Calculated properties

CuInTe2 (I-42d) (uniaxial strain ∥ [100]: -3%) was studied in SCAN+rVV10, where its volume per atom equals 29.3 A^3/atom. In experiments on unstrained CuInTe2 (I-42d), the volume is 29.33 Å³/atom (diffraction).
Within hybrid DFT (HSE06), MgY2ScN (P4/mmm) is found to have a volume per atom of 21.5 A^3/atom.
BeZn3S2Se2 (Amm2) was studied in PBEsol+U, where its volume per atom equals 18.8 A^3/atom.
Within SevenNet-l3i5 (machine-learned potential), Y2Si (Cmcm) is found to have a volume per atom of 25.9 A^3/atom.
SrCa3Au2Sb2 (P-4m2) was studied in DFT (r2SCAN), where its volume per atom equals 27.4 A^3/atom.
LaY2NC2 (P-3m1) ((0001) biaxial strain, ε = +2%) was studied in DFT (r2SCAN), where its volume per atom equals 17.6 A^3/atom.
Within HISS+SOC, CuHg2GaTe2SeS (P1) is found to have a volume per atom of 26.8 A^3/atom.
Within DFT (r2SCAN), Pt3Au6ZnHg2 (Cmm2) is found to have a volume per atom of 17.2 A^3/atom.
KCuO (I4/mmm) (-1.5% biaxial strain in the (001) plane) was studied in DFT (PBEsol), where its volume per atom equals 18.8 A^3/atom. Measurements on unstrained KCuO (I4/mmm) find a volume of 19.82 Å³/atom (diffraction).
Within vdW-DF3-opt1, MgAg2Cu (I4/mmm) (+2.4% biaxial strain in the (110) plane) is found to have a volume per atom of 16.1 A^3/atom.
Within PET-OMat-S (machine-learned potential), CaYRu2Si2 (P4mm) is found to have a volume per atom of 19.8 A^3/atom.
Within PET-OMat-S (machine-learned potential), Cs4TlI3Cl2 (P1) is found to have a volume per atom of 52.2 A^3/atom.